Within r2SCAN, YLa<sub>2</sub>C<sub>6</sub> in C2/m is found to have a smallest eigenvalue of the plasma frequency tensor of 5.23 eV, a middle principal plasma frequency normalised by the highest of 0.78, an α<sub>sol</sub> (flat surface) of 24 %, a daylight transmittance at a film thickness of 10 nm of 86 %, a plasmonic quality factor −ε<sub>1</sub>/ε<sub>2</sub> at 633 nm of 4.89 and a reflectance at 633 nm of 85 %.
Within HSE06, on the structure from r2SCAN+rVV10, CrO<sub>5</sub>P in P4/n is found to have an ε<sub>inf</sub> of 3.95.
sinoite (Si<sub>2</sub>ON<sub>2</sub>) was studied in r2SCAN, where its bulk modulus K equals 136 GPa.
Hg<sub>3</sub>Tl<sub>2</sub>Te<sub>4</sub> in C2/c was studied in HSE06, where its calculated smallest direct gap equals 1.31 eV and its calculated band gap in the presence of spin-orbit coupling equals 1.13 eV. Experiment gives Hg3Tl2Te4 (C2/c) an optical gap of 0.9 eV (at an unstated temperature).